Ti2Se3 (R-3m), +1% uniaxial strain along [11-20]; HISS; density of electronic states g(E) within roughly 0.2 eV on either side of the Fermi level: 0.407 states/eV per atom
Ge3Bi2Te6 (R-3m, no. 166), strained +3.6% in shear between [1-100] and [0001]; DFT-LDA; theoretical energy band gap: 0.4 eV [measured: unstrained Ge3Bi2Te6 (R-3m): band gap = 0.24 eV (0 K, intrinsic conductivity against temperature)]